We ran r2SCAN+rVV10 on La₃Pt₂ in Pm3̄m, No. 221 and found that its volume is 33.9 Å³ per atom. We ran r2SCAN on TiTa₂O₇ in I4̄m2, No. 119 and found that its volume is 13.1 Å³ per atom. We ran r2SCANh on barium indate in Ima2, No. 46 and found that its volume is 16.9 Å³ per atom. In experiments on Ba2In2O5 (Ima2), the volume is 16.97 Å³/atom (diffraction). We ran r2SCAN on LuAP in R3c, No. 161 and found that its volume is 10.0 Å³ per atom. We ran r2SCAN on VW₆Mo₂As in P4/nmm, No. 129 and found that its volume is 15.7 Å³ per atom. When K2MoO4 in C2/m is calculated with r2SCAN, the volume is 18.1 Å³ per atom. In the lab, it shows a volume of 18.21 Å³/atom (diffraction). We ran r2SCAN on Ca₁₈CrS₁₉ in P1̄, No. 2 and found that its volume is 22.8 Å³ per atom. When K3CoO4 in I-42m is calculated with r2SCAN+U, the volume is 18.0 Å³ per atom. We ran r2SCAN on RbInW₂O₈ in P3̄m1, No. 164 and found that its volume is 18.9 Å³ per atom. Experimentally, RbInW2O8 (P-3m1) has a volume of 18.70 Å³/atom (diffraction). When NaNiSi in P4/nmm is calculated with r2SCAN+rVV10, the volume is 17.4 Å³ per atom. We ran r2SCAN+rVV10 on LiBiO₂ in Ibam, No. 72 and found that its volume is 14.3 Å³ per atom. In the lab, it shows a volume of 14.51 Å³/atom (diffraction). When PaPO in P4/nmm, No. 129 is calculated with r2SCAN, the volume is 16.3 Å³ per atom.